Ta2WCrN2 (P4mm)
functional: PET-OMat-S (machine-learned potential)
elastic stiffness constant C44: 127.9 GPa
Poisson's ratio from the Hill-averaged bulk and shear moduli: 0.278
longitudinal sound speed in the polycrystalline material: 5.998 km s⁻¹
S-wave velocity of the polycrystalline material: 3.324 km s⁻¹
Debye characteristic temperature from elastic data: 482.7 K

Nb3Mo3CoAg (No. 146), +0.75% biaxial strain in the (0001) plane
functional: PBE
a-axis length: 7.203 Å
c lattice constant: 8.709 Å
density: 9.337 g cm⁻³
average nearest-neighbor distance: 2.552 Å
distance from silver to the closest atom in its first coordination shell: 2.840 Å
distance from silver to the furthest atom in its first coordination sphere: 2.869 Å

HfNbO4 (No. 115)
functional: SevenNet-0 (machine-learned potential)
remark: without LO-TO splitting
highest-frequency Γ mode without LO–TO splitting: 553 cm⁻¹

SrPbZrTiO6 (No. 25), +3% uniaxial strain along [001]
functional: PBE
mh* (harmonic average over directions): 0.579 m_e
total energy per atom referenced to zero strain: 1.407 meV per atom
tension-positive uniaxial stress: 1.056 GPa

LaMgSi (I41md)
functional: MACE-MPA-0 (machine-learned potential)
G_VRH: 32.41 GPa
Young's modulus (Voigt–Reuss–Hill average): 82.10 GPa
elastic stiffness constant C11: 95.47 GPa
elastic stiffness constant C12: 34.73 GPa
elastic stiffness constant C13: 39.41 GPa
elastic stiffness constant C33: 111.7 GPa

MgGe2ZrO5 (No. 156), +1.5% biaxial strain in the (0001) plane
functional: r2SCAN+rVV10
remark: doubtful
c lattice constant: 14.98 Å

TiSiC2 (No. 156)
functional: revPBE
mh* (harmonic average over directions): 0.688 m_e

germanium monoselenide (GeSe) (No. 225), on the lattice of SnSe
functional: PBE
bulk modulus B: 22 GPa
experiment: unstrained GeSe (Pnma): bulk modulus 37.9 GPa

nickel dichloride (NiCl2), sheet, on the lattice of ZnCl2
functional: PBEsol
EA: 5.51 eV

Pt2NiCu (No. 187)
functional: SevenNet-0 (machine-learned potential)
elastic stiffness constant C44: 47.45 GPa
Poisson's ratio from the Hill-averaged bulk and shear moduli: 0.394
longitudinal sound speed in the polycrystalline material: 4.501 km s⁻¹
S-wave velocity of the polycrystalline material: 1.886 km s⁻¹
Debye characteristic temperature from elastic data: 264.3 K

Tl2In2IClBr2 (No. 99), -1.2% uniaxial strain along [110]
functional: PET-OMAD-S (machine-learned potential)
volume per atom: 30.3 Å^3/atom

Zr2Au3In3 (No. 38)
functional: r²SCAN
remark: doubtful: it includes the strain energy of another functional's geometry
E_form: -0.39 eV per atom

PbAl2HfO6 (No. 123)
functional: LAK
average electron effective mass: 0.58 m_e

Mn3NiSb3As5 (No. 6)
functional: PBE
remark: not the ground state
total magnetic moment per atom: 0.19 Bohr magnetons per atom

WMoAl10 (P312), at 8 GPa
functional: EAM (force field)
volume per atom: 15.5 Å^3/atom

Ge2BiSbTe5 (No. 160)
functional: optB88-vdW
E_form: -0.16 eV per atom